crystal & symmetry & functional & remark & result & measured \\
\hline
NiPS4 & P-1, triclinic & hybrid DFT (HSE06) & - & theoretical least direct gap 1.64 eV & - \\
ZrZnSr2Se5 & Cmc21, orthorhombic & hybrid DFT (HSE06) & - & theoretical least direct gap 1.24 eV; theoretical band gap with spin-orbit coupling 1.11 eV & - \\
Ca2Rb3H4F3 & Immm, orthorhombic & DFT (r2SCAN) & - & theoretical least direct gap 4.30 eV & - \\
AlHgBr4 & P-1, triclinic & hybrid DFT (HSE06) & - & theoretical least direct gap 3.47 eV; theoretical band gap with spin-orbit coupling 3.30 eV; theoretical least direct gap with spin-orbit coupling 3.44 eV & - \\
U2BaNa2S7 & I4/mmm, tetragonal & hybrid DFT (HSE06) & - & theoretical least direct gap 1.97 eV & - \\
TlIn2GaCl4 & P2/m & hybrid DFT (HSE06) & - & theoretical least direct gap 2.00 eV; theoretical band gap with spin-orbit coupling 1.93 eV; theoretical least direct gap with spin-orbit coupling 1.93 eV & - \\
GaO3H3 & R-3, rhombohedral & hybrid DFT (HSE06) & - & theoretical least direct gap 6.22 eV; theoretical band gap with spin-orbit coupling 6.14 eV & - \\
Pa2InK3Te6 & C2/m, monoclinic & hybrid DFT (HSE06) & - & theoretical least direct gap 1.10 eV & - \\
InNa6Br8 & Fm-3m, cubic & hybrid DFT (HSE06) & - & theoretical least direct gap 1.00 eV & - \\
K2CsAt3 & P-3m1, trigonal & r2SCAN+rVV10 & - & theoretical least direct gap 3.54 eV; theoretical band gap with spin-orbit coupling 2.71 eV; theoretical least direct gap with spin-orbit coupling 2.71 eV & - \\
ScK3Br6 & P21/c, monoclinic & hybrid DFT (HSE06) & - & theoretical least direct gap 4.85 eV; theoretical band gap with spin-orbit coupling 4.69 eV; theoretical least direct gap with spin-orbit coupling 4.69 eV & - \\
TaTiGaO6 & P42nm, tetragonal & hybrid DFT (HSE06) & - & theoretical least direct gap 3.51 eV; theoretical band gap with spin-orbit coupling 3.51 eV; theoretical least direct gap with spin-orbit coupling 3.51 eV & - \\
C20H8NiS12 & P-1, triclinic & hybrid DFT (HSE06) & - & theoretical least direct gap 0.14 eV; theoretical band gap with spin-orbit coupling 0.12 eV; theoretical least direct gap with spin-orbit coupling 0.14 eV & - \\
Bi4V2O11 & C2 & DFT (r2SCAN) & - & theoretical least direct gap 1.86 eV; theoretical band gap with spin-orbit coupling 1.84 eV & - \\
BiAgNa2 & Cmcm, orthorhombic & hybrid DFT (HSE06) & - & theoretical least direct gap 1.02 eV; theoretical band gap with spin-orbit coupling 0.61 eV; theoretical least direct gap with spin-orbit coupling 0.66 eV & - \\
Co7H4P6O24 & P-1, triclinic & hybrid DFT (HSE06) & - & theoretical least direct gap 4.51 eV & - \\
HoNd2Li3S6 & C2/m, monoclinic & hybrid DFT (HSE06) & 4f levels left out & theoretical least direct gap 3.19 eV & - \\
Sillén-type BiBaO2Br & - & hybrid DFT (HSE06) & - & theoretical least direct gap 4.28 eV; theoretical band gap with spin-orbit coupling 3.92 eV; theoretical least direct gap with spin-orbit coupling 3.98 eV & - \\
HgPb4F10 & R-3m, rhombohedral & hybrid DFT (HSE06) & - & theoretical least direct gap 4.03 eV; theoretical band gap with spin-orbit coupling 3.70 eV; theoretical least direct gap with spin-orbit coupling 3.99 eV & - \\
InSb2S4Cl & C2/m, monoclinic & hybrid DFT (HSE06) & - & theoretical least direct gap 2.25 eV; theoretical band gap with spin-orbit coupling 2.14 eV; theoretical least direct gap with spin-orbit coupling 2.19 eV & band gap = 1.8 eV (UV-vis diffuse reflectance) \\
Sc2BiCaO6 & R3, rhombohedral & hybrid DFT (HSE06) & - & theoretical least direct gap 1.36 eV; theoretical band gap with spin-orbit coupling 1.29 eV & - \\
Bi12CoO20 & I23 & hybrid DFT (HSE06) & - & theoretical least direct gap 2.30 eV; theoretical band gap with spin-orbit coupling 2.31 eV & - \\
Ga2MnAc3O9 & C2/m, monoclinic & hybrid DFT (HSE06) & - & theoretical least direct gap 2.60 eV; theoretical band gap with spin-orbit coupling 2.11 eV & - \\
W3Te4Se2 & P-6m2, hexagonal & hybrid DFT (HSE06) & - & theoretical least direct gap 0.71 eV; theoretical band gap with spin-orbit coupling 0.36 eV; theoretical least direct gap with spin-orbit coupling 0.36 eV & - \\